{"compound": "C2H6Zn", "space_group": "P21/c", "system": "at 3 GPa", "method": "HSE06+D3", "volume [Å³/atom]": 8.0, "experimental value": "C2H6Zn (P21/c) at ambient pressure: volume = 10.61 Å³/atom (150 K, diffraction)"}
{"compound": "Fe₃Cu", "space_group": "Cmcm", "method": "PET-OMat-S (machine-learned potential)", "volume [Å³/atom]": 11.7}